Simulation summary

Task: estimate the GGA-PBE result for Cs6Na2Sn in Fm-3m.
Answer: average volume per atom 85.6 Å³ per atom

Q: What does r2SCAN meta-GGA give for Sm4Mn2FeB6 in R-3m?
A: The average volume per atom is 14.9 Å³ per atom.

Q: What does r2SCAN meta-GGA give for LiRuSe2 in Cm (no spin)?
A: The average volume per atom is 19.5 Å³ per atom.

Task: estimate the r2SCAN+rVV10 result for Na3P7 in R3c.
Answer: average volume per atom 23.1 Å³ per atom

Task: estimate the r2SCAN+U result for K3Mg2Cr2F12 in C2/c.
Answer: average volume per atom 13.4 Å³ per atom

Task: estimate the r2SCAN meta-GGA result for Cr2ThO6 in C2/m.
Answer: average volume per atom 12.0 Å³ per atom

Q: What does r2SCAN meta-GGA give for Th2Ru3Ir3B4 in Imm2?
A: The average volume per atom is 13.6 Å³ per atom.

Task: estimate the r2SCAN+U result for Ac2NiMnO6 in P4/mmm.
Answer: average volume per atom 12.2 Å³ per atom

Task: estimate the r2SCAN+rVV10 result for CsInCl3 in Fm-3m.
Answer: average volume per atom 32.4 Å³ per atom

Q: What does r2SCAN meta-GGA give for LaNiAc2O6 in P2/m?
A: The average volume per atom is 15.8 Å³ per atom.

Q: What does r2SCAN+U give for SrFeF4 in I4/mcm?
A: The average volume per atom is 14.7 Å³ per atom.

Task: estimate the r2SCAN+U result for Cs3Ni2I7 in I4/mmm.
Answer: average volume per atom 40.4 Å³ per atom

Task: estimate the r2SCAN meta-GGA result for Ti6In2N in P-3m1.
Answer: average volume per atom 16.3 Å³ per atom

Q: What does r2SCAN meta-GGA give for Cs7Sm2Zn7 in P-3m1?
A: The average volume per atom is 59.9 Å³ per atom.

Task: estimate the r2SCAN+rVV10 result for Cs2HgZnF6 in Fm-3m.
Answer: average volume per atom 16.6 Å³ per atom

Task: estimate the GGA-PBE result for Cs2CdCl4 in Fddd.
Answer: average volume per atom 43.9 Å³ per atom
As measured, Cs2CdCl4 (I4/mmm) has a volume of 33.36 Å³/atom (diffraction).

Q: What does r2SCANh give for LiZnN in F-43m?
A: The average volume per atom is 9.5 Å³ per atom.
Experiment gives it a volume of 9.67 Å³/atom (diffraction).

Task: estimate the r2SCAN meta-GGA result for KB2PO6 in Cc.
Answer: average volume per atom 10.6 Å³ per atom

Task: estimate the r2SCAN meta-GGA result for VCuZn2Ga2 in P4/mmm.
Answer: average volume per atom 13.7 Å³ per atom

Task: estimate the r2SCAN+rVV10 result for BiPtI in P42/mmc.
Answer: average volume per atom 30.9 Å³ per atom

Q: What does r2SCAN meta-GGA give for LiYTe2 in Fd-3m?
A: The average volume per atom is 29.0 Å³ per atom.

Task: estimate the r2SCANh result for LiLaOS in P4/nmm.
Answer: average volume per atom 17.6 Å³ per atom

Q: What does r2SCAN meta-GGA give for CeTiB4 in Cmmm?
A: The average volume per atom is 10.9 Å³ per atom.

Task: estimate the r2SCAN+D4 result for PtXeF8 in P-1.
Answer: average volume per atom 15.2 Å³ per atom

Task: estimate the r2SCAN meta-GGA result for WFeSi in Cmcm (without spin polarization).
Answer: average volume per atom 12.1 Å³ per atom

Task: estimate the r2SCAN+U result for NiVF8 in P-1.
Answer: average volume per atom 13.2 Å³ per atom

Task: estimate the r2SCAN+D4 result for Bi3Al2Te3I2Br7 in Cm.
Answer: average volume per atom 37.2 Å³ per atom

Q: What does r2SCAN+U give for TiTaO4 in C2/m?
A: The average volume per atom is 11.5 Å³ per atom.

Q: What does r2SCAN meta-GGA give for BiCoAsO6 in C2?
A: The average volume per atom is 11.5 Å³ per atom.

Task: estimate the r2SCAN meta-GGA result for TiBrCl in C2/m.
Answer: average volume per atom 23.8 Å³ per atom

Task: estimate the r2SCAN meta-GGA result for BaCd2As2 in I4/mmm.
Answer: average volume per atom 26.6 Å³ per atom

Q: What does r2SCAN+rVV10 give for KLiMgAs2 in I-4m2?
A: The average volume per atom is 22.1 Å³ per atom.